First-principles data

Q: What does PET-OMat-S (machine-learned potential) give for monoclinic ordered Hf0.5Ti0.5B (P21/m, no. 11) (+0.5% biaxial strain in the (001) plane)?
A: The strain energy is 0.782 meV/atom and the average in-plane stress (σxx + σyy)/2 (tensile > 0) is 2.079 GPa.

Task: estimate the PET-OMAD-S+D3(BJ) (machine-learned potential) result for cubic K3NaLi4S4 (P-43m, no. 215).
Answer: min. optical phonon freq. at Γ (imag. as negative) -102.7 1/cm

Q: What does CHGNet 0.3.0+D3(BJ) (machine-learned potential) give for cubic ordered AlSb0.25As0.75 (P-43m, no. 215) (-1.5% uniaxial strain along [001])?
A: The strain energy is 0.164 meV/atom and the uniaxial tensile stress (negative in compression) is -0.092 GPa.

Task: estimate the r2SCAN result for W (P63/mmc).
Answer: mean atomic volume 16.3 Å³/atom
In experiments on W (Im-3m), the volume is 15.85 Å³/atom (298 K, diffraction).

Q: What does PBEsol give for Ag2PdBr4 (P4/mmm)?
A: The formation energy is -0.31 eV atom⁻¹.

Task: estimate the PBE+D3(BJ) result for tetragonal K2NaCl3 (I4/mmm, no. 139) (-3% biaxial strain in the (001) plane).
Answer: calculated minimum direct band gap 5.191 eV

Task: estimate the PBEsol result for monoclinic Nb4AlSiC2 (Pm, no. 6) (at 20 GPa).
Answer: electronic density of states near the Fermi level (within about 0.2 eV) 0.372 states/eV per atom

Task: estimate the RPBE result for monoclinic NbVO5 (Cm, no. 8).
Answer: hole effective mass (harmonic mean over directions) 2.249 m_0

Task: estimate the PBE result for orthorhombic Sc2YN3 (Immm, no. 71) (remark: doubtful: the gap is so narrow that the bands may be crossed or inverted).
Answer: calculated bandgap energy 0.04 eV

Task: estimate the B3LYP result for Mg5HgS3Te3 (P3m1).
Answer: calculated minimum direct band gap 1.581 eV

Task: estimate the MACE-MPA-0 (machine-learned potential) result for tetragonal Sr2ZrNbO6 (P4/mmm, no. 123).
Answer: formation energy -3.11 eV atom⁻¹

Q: What does PBE give for orthorhombic WTiO4 (Cmmm, no. 65) (+1.5% biaxial strain in the (001) plane)?
A: The mean atomic volume is 11.3 Å³/atom.

Q: What does PBE+D3(BJ) give for Ge2CO2 (I-4m2) (-0.5% biaxial strain in the (001) plane)?
A: The relative change in the (001) interplanar spacing is 0.750 %.

Q: What does PBE give for rhombohedral CoPt (R-3m, no. 166)?
A: The electronic density of states near the Fermi level (within about 0.2 eV) is 0.989 states/eV per atom, the ⟨vF⟩ is 4.127 10⁵ m/s, the spin polarisation of the electronic states near the Fermi level is -62.84 % and the largest on-site spin moment is 1.869 Bohr magnetons.
When CoPt (CuAuI type, P4/mmm) is measured, the ordered moment is 1.6 μB (for Co, atomically ordered).

Task: estimate the PBE result for tetragonal GdCuSb2 (P4/nmm, no. 129) (-1.5% biaxial strain in the (100) plane, other dimensions held).
Answer: magnetic moment 1.72 Bohr magnetons per atom

Task: estimate the PBE+D3(BJ) result for Mo4S7Se (P3m1) (-4.5% biaxial strain in the (0001) plane).
Answer: mean atomic volume 16.3 Å³/atom

Q: What does AM05 give for tetragonal ordered Ga0.2Al0.8Sb (I-4, no. 82)?
A: The hole effective mass (harmonic mean over directions) is 0.137 m_0.

Task: estimate the SCAN result for trigonal elemental sulfur (P3221, no. 154) (at 4.5 GPa).
Answer: CBM effective mass 0.82 m_0

Q: What does PBEsol give for tetragonal ordered Si0.5Ge0.5 (I-4m2, no. 119)?
A: The mean atomic volume is 16.6 Å³/atom.

Q: What does PBEsol give for monoclinic ZrPtGe2Si2 (C2, no. 5)?
A: The formation energy is -0.29 eV atom⁻¹.

Task: estimate the PET-OMAD-S (machine-learned potential) result for gray antimony (Sb).
Answer: min. optical phonon freq. at Γ (imag. as negative) 92.23 1/cm

Task: estimate the PBE+D3(BJ) result for hexagonal gallium monoselenide (P-6m2, no. 187).
Answer: min. optical phonon freq. at Γ (imag. as negative) 18.69 1/cm

Q: What does PBE give for cubic NaSrIn3P4 (P-43m, no. 215)?
A: The bulk modulus B0 is 44 GPa.

Q: What does optB88-vdW give for orthorhombic In2GaP3 (Imm2, no. 44)?
A: The mean atomic volume is 24.7 Å³/atom.